DFT results

| formula | space group | case | method | remark | result | experiment |
|---|---|---|---|---|---|---|
| trigonal HfMoN2 | P3m1 | - | LDA | - | average DOS within approximately ±0.2 eV of the Fermi level 0.494 states/eV per atom | - |
| tetragonal Mn2Sb | P4/nmm | spin-polarized, FM | WC | - | average DOS within approximately ±0.2 eV of the Fermi level 0.922 states/eV per atom; spin polarization P close to the Fermi level -8.14 %; maximum atom-resolved spin moment 2.871 μB | Mn2Sb (Cu2Sb type, P4/nmm): ordered moment 2.13 μB (for Mn, site M(I)) |
| BaCaNb2O6 | P4/mmm | - | PW91 | doubtful | average DOS within approximately ±0.2 eV of the Fermi level 0.251 states/eV per atom | - |
| orthorhombic Au4CuIn2Sn | Pmm2 | under an applied pressure of 16 GPa | LDA | - | average DOS within approximately ±0.2 eV of the Fermi level 0.302 states/eV per atom | - |
| tetragonal WReO6 | P4/mmm | under biaxial strain of -0.75% in the (001) plane | GGA-PBEsol | - | average DOS within approximately ±0.2 eV of the Fermi level 0.164 states/eV per atom | - |
| orthorhombic Ag4In2SnSb | Pmm2 | under an applied pressure of 3 GPa | PBE+D3 | - | average DOS within approximately ±0.2 eV of the Fermi level 0.379 states/eV per atom | - |
| B2 NiAl | - | - | r²SCAN | - | average DOS within approximately ±0.2 eV of the Fermi level 0.400 states/eV per atom; mean Fermi velocity ⟨vF⟩ 7.555 10⁵ m/s; melting temperature 2062 K | melting point 1911 K |
| rock-salt HfN | Fm-3m | - | MS2 | - | average DOS within approximately ±0.2 eV of the Fermi level 0.296 states/eV per atom; mean Fermi velocity ⟨vF⟩ 11.14 10⁵ m/s; shear modulus (VRH average) 167.2 GPa; E_VRH 421.6 GPa; elastic stiffness c11 645.1 GPa; elastic stiffness c12 118.0 GPa | shear modulus 202 GPa (cubic), Young's modulus 464 GPa (NaCl type), C11 679 GPa (295 K, neutron scattering), C12 119 GPa (295 K, neutron scattering) |
| cubic CaTaO3 | Pm-3m | - | GGA-PBEsol | - | average DOS within approximately ±0.2 eV of the Fermi level 0.229 states/eV per atom; shear modulus (VRH average) 61.38 GPa; E_VRH 167.3 GPa; elastic stiffness c11 433.9 GPa; elastic stiffness c12 87.78 GPa; elastic stiffness c44 25.27 GPa | - |
| monoclinic Ge9C | Cm | - | r²SCAN | - | average DOS within approximately ±0.2 eV of the Fermi level 0.054 states/eV per atom | - |
| orthorhombic ScB3N4 | Pmm2 | fixed AlB3N4 cell | r²SCAN | - | average DOS within approximately ±0.2 eV of the Fermi level 0.170 states/eV per atom | - |
| monoclinic Au3In2Ag | C2/m | under an applied pressure of 6 GPa | r²SCAN | - | average DOS within approximately ±0.2 eV of the Fermi level 0.259 states/eV per atom | - |
| orthorhombic InGaNSb | Pmc21 | -2% axial strain in the [001] direction | LDA | - | average DOS within approximately ±0.2 eV of the Fermi level 0.123 states/eV per atom; ΔE vs. the undeformed cell 3.118 meV atom⁻¹; tension-positive uniaxial stress -2.394 GPa | - |
| cubic Mn | Im-3m | - | r²SCAN | - | average DOS within approximately ±0.2 eV of the Fermi level 1.864 states/eV per atom; mean Fermi velocity ⟨vF⟩ 2.407 10⁵ m/s; spin polarization P close to the Fermi level 78.46 %; maximum atom-resolved spin moment 1.181 μB | Mn (α (A12), I-43m): ordered moment 0.5 μB (for Mn, 24g1 site) |
| orthorhombic ScBN2 | Pmm2 | fixed AlBN2 cell | vdW-DF2 | - | average DOS within approximately ±0.2 eV of the Fermi level 0.171 states/eV per atom | - |
| D022 NbAl3 | - | - | GGA-PBEsol | - | average DOS within approximately ±0.2 eV of the Fermi level 0.133 states/eV per atom | - |
| SnMoSe4 | P-3m1 | - | r²SCAN+rVV10 | doubtful | average DOS within approximately ±0.2 eV of the Fermi level 0.261 states/eV per atom | - |
| TiSSe | - | free-standing 2D crystal | PBE+SOC | - | average DOS within approximately ±0.2 eV of the Fermi level 0.210 states/eV per atom | - |
| tetragonal Ni3Ag3Sn2 | P-4m2 | - | LDA | - | average DOS within approximately ±0.2 eV of the Fermi level 0.504 states/eV per atom | - |
| InSn | Cmme | -3% biaxial strain in the (100) plane | GGA-PBE | doubtful: the k-mesh, or the interpolation on it, may be too coarse | average DOS within approximately ±0.2 eV of the Fermi level 0.513 states/eV per atom; mean Fermi velocity ⟨vF⟩ 9.735 10⁵ m/s | - |
| tetragonal CoPtAl2 | P4/mmm | - | BLYP | - | average DOS within approximately ±0.2 eV of the Fermi level 0.362 states/eV per atom; mean Fermi velocity ⟨vF⟩ 6.155 10⁵ m/s; spin polarization P close to the Fermi level 15.41 %; maximum atom-resolved spin moment 0.723 μB | - |
| YC2 | P6/mmm | - | GGA-PBEsol | - | average DOS within approximately ±0.2 eV of the Fermi level 0.400 states/eV per atom; mean Fermi velocity ⟨vF⟩ 6.486 10⁵ m/s; shear modulus (VRH average) 122.4 GPa; E_VRH 308.6 GPa; elastic stiffness c11 314.4 GPa; elastic stiffness c12 137.9 GPa | - |
| β-Mo2N | - | - | GGA-PBE | - | average DOS within approximately ±0.2 eV of the Fermi level 0.662 states/eV per atom | - |
| orthorhombic Mg2AuIn | Pmm2 | under biaxial strain of -1% in the (010) plane | WC | - | average DOS within approximately ±0.2 eV of the Fermi level 0.311 states/eV per atom; mean Fermi velocity ⟨vF⟩ 10.15 10⁵ m/s | - |